{"formula": "Ta5NbRh2", "sg": "P-4m2", "case": "neutral Ta-on-Rh antisite, 32-atom cell, from the pure elements", "xc": "PET-OMAD-S (machine-learned potential)", "formation energy [eV]": 1.21}
{"formula": "Si5CGe4", "sg": "P1", "case": "Sb_Ge center (site 4 of 4), 1-in-12 replacement", "xc": "r2SCAN", "substitutional energy [eV]": 1.06}
{"formula": "(110) Hf2ZnIn surface", "sg": "P4/mmm", "case": "4.3 Å thick", "xc": "HSE06", "remark": "doubtful: it includes the strain energy of another functional's geometry", "γ_surf [J/m2]": 1.57}
{"formula": "L12 Mn3Sb", "xc": "HSE06", "calculated energy gap [eV]": 0.00}
{"formula": "Hf4InC2As", "sg": "P-6m2", "case": "C_As^0 center, periodic cell with 32 atoms", "xc": "PBEsol", "DOS within ~0.4 eV of EF [states/eV per atom]": 0.439}
{"formula": "dicobalt germanide", "case": "(100)-oriented film, thickness ~7 Å, Pt replacing the outermost Co atoms", "xc": "PBEsol", "electron work function [eV]": 4.86}
{"formula": "(010) Au3Ge2 surface", "sg": "P-1", "case": "10.5 Å thick", "xc": "HSE06", "remark": "doubtful: it includes the strain energy of another functional's geometry", "γ_surf [J/m2]": 0.51}
{"formula": "Zr6SiSb2", "sg": "P-62m", "case": "(10-10) surface, 6.5 Å film", "xc": "vdW-DF2", "electron work function [eV]": 3.37}
{"formula": "wolframite-type magnesium molybdate", "case": "P_O center (next to 1 Mg and 2 Mo), P doping level: 6.25%", "xc": "r2SCAN", "calculated largest eigenvalue gap in the neighborhood of the Fermi level [eV]": 1.038, "calculated ε(lowest unoccupied) − ε(highest occupied) [eV]": 0.515, "experiment": "MgMoO4 (C2/m): optical gap 4.97 eV (the energy at which the edge's Urbach tails converge, from 100 to 500 K, by optical absorption, on a single crystal)"}
{"formula": "Au3In3S3Te2Se", "sg": "Cm", "xc": "r2SCAN", "remark": "doubtful: this method may have relaxed the cell to another structure than the given one", "cell volume per atom [Å3/atom]": 28.9}
{"formula": "ScIn2N3", "sg": "Immm", "xc": "LDA", "cell volume per atom [Å3/atom]": 12.0}
{"formula": "ordered SnS1.5Te0.5", "sg": "P3m1", "case": "V_S^0 center (site 5 of 6), periodic cell with 48 atoms", "xc": "r²SCAN+D3(BJ)", "average outward breathing displacement of the defect's nearest neighbours [angstrom]": 0.029, "maximum change in position of a host atom [angstrom]": 0.659}